Simulation summary

At the r2SCAN level, LiHf48 in R32 (no spin) shows a theoretical density of 13.18 g/cc, a cohesive energy per atom of 6.28 eV atom⁻¹ and a DOS at EF of 0.705 per eV per atom.
At the r2SCAN level, the (001) surface of CoAsS in Pca21 (no spin) (remark: may be polar) shows a specific surface energy of 1.2 J/m^2.
Measurements on Ti2La2O7 (P21) find an optical gap of 4.05 eV (from a Tauc plot, at an unstated temperature, by diffuse reflectance, on a powder). According to HSE06, Ti₂La₂O₇ pyrochlore has a calculated band gap of 4.4 eV.
At the G0W0 with spin-orbit coupling level, AlCdAsSe in #160 shows a calculated band gap of 2.2 eV.